{"compound": "KLaGe2O6", "space_group": "Imm2, orthorhombic", "method": "r2SCAN+D3(BJ)", "remark": "without LO-TO splitting", "highest optical phonon frequency at Γ [cm-1]": 821}
{"compound": "CsRb2Ir3Se6", "space_group": "Cm", "system": "on the lattice of CsRb2Ir3S6", "method": "PBEsol", "min. optical phonon freq. at Γ (imag. as negative) [cm-1]": 69.61}
{"compound": "W2Ag2CuAl3", "space_group": "P4mm, tetragonal", "method": "PBEsol", "N(E) within ~0.2 eV of EF [states/eV per atom]": 0.553, "Hill shear modulus [GPa]": 58.96, "Young's modulus (Voigt–Reuss–Hill average) [GPa]": 158.0, "C11 [GPa]": 212.9, "C12 [GPa]": 180.0, "C13 [GPa]": 115.3}
{"compound": "SrGdZn2Ga2", "space_group": "P-3m1", "method": "r²SCAN", "min. optical phonon freq. at Γ (imag. as negative) [cm-1]": 81.73}
{"compound": "Pb3Sn2SeTe4", "space_group": "R-3m, rhombohedral", "system": "-0.8% biaxial strain in the (11-20) plane", "method": "HSE06", "atomic volume [Å³ per atom]": 32.2}
{"compound": "ordered Cs1.5K0.5Se", "space_group": "P-4m2, tetragonal", "method": "PBEsol", "remark": "without LO-TO splitting", "highest optical phonon frequency at Γ [cm-1]": 106}
{"compound": "KAg2PS4", "space_group": "I-42m", "method": "PBEsol", "atomic volume [Å³ per atom]": 21.9, "experiment": "volume = 22.56 Å³/atom (diffraction)"}
{"compound": "SnSi4Ge2C", "space_group": "Pm, monoclinic", "method": "HSE06", "atomic volume [Å³ per atom]": 19.4}
{"compound": "CsLi2Bi", "space_group": "Pmmn, orthorhombic", "method": "r²SCAN", "computed energy gap [eV]": 0.77}
{"compound": "B19 TiAu martensite", "system": "-3% biaxial strain in the (100) plane", "method": "AM05+SOC", "net magnetization [Bohr magnetons per atom]": 0.21}
{"compound": "MoVC", "space_group": "P21/m", "method": "PBEsol", "min. optical phonon freq. at Γ (imag. as negative) [cm-1]": 194.8, "electron-phonon coupling parameter": 0.301, "electronic mean free path at room temperature [nm]": 8.161}
{"compound": "B2 NiMn", "system": "+4.5% uniaxial strain along [001]", "method": "BLYP", "N(E) within ~0.2 eV of EF [states/eV per atom]": 0.703, "Fermi velocity averaged over the Fermi surface [10⁵ m/s]": 3.472, "DOS spin polarization near EF [%]": -61.55, "largest atomic spin magnetic moment [Bohr magnetons]": 3.547, "strain energy [meV per atom]": 0.306, "tension-positive uniaxial stress [GPa]": 0.396}
{"compound": "cubic CsYbCl3", "system": "+2.4% uniaxial strain along [110]", "method": "r²SCAN", "min. optical phonon freq. at Γ (imag. as negative) [cm-1]": 37.40}
{"compound": "Ba2Te2SeS", "space_group": "P1", "system": "+1.2% biaxial strain in the (001) plane", "method": "HSE06", "atomic volume [Å³ per atom]": 37.4}
{"compound": "AlZrSiN", "space_group": "P63mc, hexagonal", "method": "LDA", "N(E) within ~0.2 eV of EF [states/eV per atom]": 0.575}
{"compound": "PdAlSn", "space_group": "F-43m, cubic", "method": "HSE06", "C44 [GPa]": 37.76, "ν (Hill average)": 0.359, "polycrystalline longitudinal sound velocity [km/s]": 4.600, "transverse sound velocity vt of the polycrystalline aggregate [km/s]": 2.155, "θD from elastic constants [K]": 268.7}
{"compound": "Ga2C", "space_group": "P-3m1", "system": "on the lattice of Al2C", "method": "PBEsol", "computed energy gap [eV]": 0.00}
{"compound": "CdSe", "space_group": "P3121, trigonal", "method": "PBEsol", "remark": "doubtful: the cell may not be fully relaxed", "N(E) within ~0.2 eV of EF [states/eV per atom]": 0.012}
{"compound": "SnIn4Se7", "space_group": "P-3m1, trigonal", "method": "TASK", "remark": "doubtful: the gap is so narrow that the bands may be crossed or inverted", "computed direct band gap [eV]": 1.385}
{"compound": "Zr3ZnGa3Ge2", "space_group": "P-62m", "method": "r²SCAN", "ΔHf [eV atom⁻¹]": -0.48}
{"compound": "HgTe", "space_group": "P3221, trigonal", "method": "HSE06", "a-axis length [Å]": 4.724, "unit cell dimension c [Å]": 10.34, "ρ_calc [g cm⁻³]": 8.179, "average nearest-neighbor distance ⟨dNN⟩ [Å]": 2.695, "minimum first-shell coordination distance d_min of Hg [Å]": 2.695, "distance from mercury to the furthest atom in its first coordination sphere [Å]": 2.695, "experiment": "HgTe (coloradoite, F-43m): density = 8.09 g/cm³ (calculated from X-ray cell)"}
{"compound": "ordered Zn0.75Cd0.25At2", "space_group": "P-3m1, trigonal", "method": "r2SCAN+D3(BJ)", "ΔHf [eV atom⁻¹]": -0.66}
{"compound": "PtB", "space_group": "I41/amd", "system": "on the lattice of NiB", "method": "r2SCAN+SOC", "N(E) within ~0.2 eV of EF [states/eV per atom]": 0.247}
{"compound": "BaCu2O2", "space_group": "I41/amd, tetragonal", "system": "+4.5% shear strain between [001] and [100]", "method": "SevenNet-0+D3(BJ) (machine-learned potential)", "strain energy [meV per atom]": 2.062, "shear stress component [GPa]": 0.903}